First-principles data

Compound & Symmetry & Case & Functional & Result & expt. \\
\hline
silver tin selenide (Ag$_2$SnSe$_3$) & No. 36 & - & DFT-r2SCAN & bulk modulus 46 GPa & - \\
Al2TiO5 & Cmc21 & - & r2SCAN+U & volume 10.2 Å³/atom & - \\
As1 Mn1 O4 & No. 14 & - & r2SCAN+U & energy of formation -1.69 eV/atom & - \\
(10$\bar{1}$0)-oriented N1 Si1 Ti2 surface & No. 194 & - & DFT-r2SCAN & adsorption energy of F by r2SCAN -1.883 eV & - \\
lithium iridium oxide (Li$_3$IrO$_4$) & No. 65 & - & DFT-r2SCAN & bulk modulus 104 GPa & - \\
Fe-V-Ga compound Fe$_2$VGa & No. 225 & - & DFT-r2SCAN & largest atomic moment 2.19 μB; magnetisation 0.00 T; size of the spin polarisation at Fermi level 0.00 % & - \\
ordered ZnSe$_{0.8}$S$_{0.2}$ & No. 160 & - & DFT-HSE06 & theoretical band gap 2.37 eV & ZnSe0.8S0.2 (P63mc): band gap 2.84 eV (nanostructure, UV-vis absorption edge) \\
InSbTe & Pnma & - & DFT-HSE06 & complexity factor of the holes in HSE06 2.8; hole mass in HSE06, in the lightest direction 0.25 mₑ; hole mass in HSE06, in the heaviest direction 3.31 mₑ; least vertical distance from the holes' band to the next, near its edge, in HSE06 0.27 eV; assured complexity factor of the holes in HSE06 2.8; assured density-of-states mass of the holes in HSE06 0.97 mₑ & - \\
Sr-Mg-Al compound SrMg$_{16}$Al$_{12}$ & No. 217 & (110) facet & DFT-r2SCAN & work function 3.79 eV & - \\
YVO4 & I41/amd & - & a fit to the RPA's screening (on r2SCAN's bands) & inverse range of the screening 1.39 Å⁻¹ & - \\
K2SO3 & P-3m1 & (0001) surface & DFT-r2SCAN & ionization energy 3.66 eV & - \\
spinel CdAl$_2$S$_4$ & No. 227 & - & r2SCAN+rVV10 & volume 19.3 Å³/atom & CdAl2S4 (I-4): volume 22.82 Å³/atom (diffraction) \\